First-principles data

With DFT (PBEsol), we obtain for SrMgZnF6 (#149) (biaxial ε∥ = -0.5%, (0001) plane) a volume of 13.8 Å³/atom.
Calculations on Ba4NiBiO8 (#65) (under uniaxial strain of +4.5% in the [001] direction) with MACE-MPA-0 (machine-learned potential) yield a volume of 17.5 Å³/atom.
With BEEF-vdW, we obtain for Fe3Pd3Mn2 (Pmmm) (remark: not the ground state) a magnetic moment of 2.07 μB/atom.
With rVV10, we obtain for Zr4Se2TeS5 (Cm) a bulk modulus of 34 GPa.
When unstrained WO2 (P21/c) is measured, the volume is 11.09 Å³/atom (diffraction). Calculations on rutile WO2 (#136) (biaxial ε∥ = +1%, (100) plane) with SCAN yield a volume of 11.1 Å³/atom.
With HSE06 hybrid DFT, we obtain for NaLa2TlSe3S (C2/m) (C2/m order with 50% unlike pairs) a volume of 30.2 Å³/atom.
With DFT (PBEsol), we obtain for LiCrS2 (#12) (remark: doubtful) an electron effective mass of 0.70 m_e.
Calculations on Fe3Co4Pd (#6) (biaxial ε∥ = -0.75%, (001) plane) with DFT (PBEsol) yield a magnetic moment of 1.87 μB/atom.
Calculations on BaSrZr2O6 (R3m) with rigid-ion Morse (force field) (remark: doubtful; without LO-TO splitting) yield a highest zone-center phonon of 953 cm-1.
Measurements on PbO (P4/nmm) find a volume of 19.68 Å³/atom (77 K, diffraction). Calculations on α-PbO (P4/nmm) with optB86b-vdW yield a volume of 20.0 Å³/atom.
Calculations on TaCu4Al5 (P4/mmm) with r2SCAN meta-GGA yield a formation energy of -0.20 eV/atom.
Calculations on Sr2FeTaO6 (#123) (biaxial ε∥ = +1%, (001) plane) with HSE06 hybrid DFT yield a largest spin moment on one atom of 4.252 μB.
With HSE12, we obtain for La6In2SnGe (#22) a calculated band gap of 0.00 eV.
With PET-OMAD-S (machine-learned potential), we obtain for LiICl2 (P63/mmc) a volume of 25.6 Å³/atom.
With vdW-DF3-opt1, we obtain for Ag2CuIn2 (#107) a volume of 18.4 Å³/atom.
Calculations on KHBr2 (#140) ([001], [100] shear strain component = +1.5%) with GW (G0W0 from r²SCAN) yield a calculated smallest direct gap of 6.963 eV.